{"compound": "gamma''-NbNi₃", "method": "LDA", "volume [A^3/atom]": 11.5, "experiment": "volume 12.14 Å³/atom (diffraction)"}
{"compound": "Ga₃Al₃P₅As", "space_group": "Pmm2", "system": "[100] axis strained uniaxially by -1%", "method": "PBE", "volume [A^3/atom]": 21.2}
{"compound": "ordered Si₀.₅Ge₀.₅", "space_group": "P6₃/mmc", "method": "PBEsol", "compression modulus [GPa]": 83}
{"compound": "magnesium selenide", "space_group": "F4̄3m", "system": "fixed MgS cell", "method": "GW (G₀W₀@PBE)", "calculated minimum direct band gap [eV]": 4.805, "experiment": "unstrained MgSe (zincblende, F-43m): band gap 4.0 eV"}
{"compound": "TaNb4N5", "space_group": "C2/m", "method": "revTPSS", "D(E) averaged from about 0.2 eV below to about 0.2 eV above E_F [states/eV per atom]": 0.367}
{"compound": "lanthanum oxyfluoride", "space_group": "F4̄3m", "method": "PBEsol", "formation energy from the elements [eV per atom]": -3.88, "experiment": "LaOF (R-3m): formation enthalpy -1211 kJ/mol (powder, 298 K, oxide melt drop solution calorimetry)"}
{"compound": "MoW₂N₃", "space_group": "P6̄2c", "system": "(112̄0) biaxial strain, ε_∥ = +2%, ε_⊥ = 0", "method": "PBEsol", "D(E) averaged from about 0.4 eV below to about 0.4 eV above E_F [states/eV per atom]": 0.471, "average in-plane stress (σ_xx + σ_yy)/2 (tensile > 0) [GPa]": 13.66}
{"compound": "Sr₂CuO₂Br₂", "space_group": "I4/mmm", "system": "[001] axis strained uniaxially by +1.5%", "method": "rev-vdW-DF2+U", "D(E) averaged from about 0.2 eV below to about 0.2 eV above E_F [states/eV per atom]": 0.118}
{"compound": "IrAgCd₄Al₂", "space_group": "R3m", "system": "20 GPa", "method": "PBEsol", "D(E) averaged from about 0.2 eV below to about 0.2 eV above E_F [states/eV per atom]": 0.248}
{"compound": "LiYPCl", "space_group": "R3m", "system": "under biaxial strain of +2.25% in the (0001) plane", "method": "PET-MAD-S 1.6+D3(BJ) (machine-learned potential)", "volume [A^3/atom]": 22.3}
{"compound": "Li₂TlPb", "space_group": "Fm3̄m", "method": "r2SCAN", "compression modulus [GPa]": 33}
{"compound": "LiAg₂Cd", "space_group": "Fm3̄m", "method": "PBEsol", "volume [A^3/atom]": 16.9}
{"compound": "VSnSe3S", "system": "sheet", "method": "PBEsol", "D(E) averaged from about 0.2 eV below to about 0.2 eV above E_F [states/eV per atom]": 0.420, "spin polarisation in the vicinity of the Fermi level [%]": 24.49, "largest atomic spin magnetic moment [μB]": 0.508}
{"compound": "Ba₃P₂As₄I₄", "space_group": "P3m1", "method": "PBE", "D(E) averaged from about 0.4 eV below to about 0.4 eV above E_F [states/eV per atom]": 0.642}
{"compound": "YSc₂InN₄", "space_group": "I4̄m2", "method": "PET-OMAD-S+D3(BJ) (machine-learned potential)", "frequency of the lowest Γ-point optical mode (negative values denote imaginary frequencies) [cm^-1]": 141.6}
{"compound": "O3-NaScO₂", "method": "LDA", "frequency of the lowest Γ-point optical mode (negative values denote imaginary frequencies) [cm^-1]": 178.9}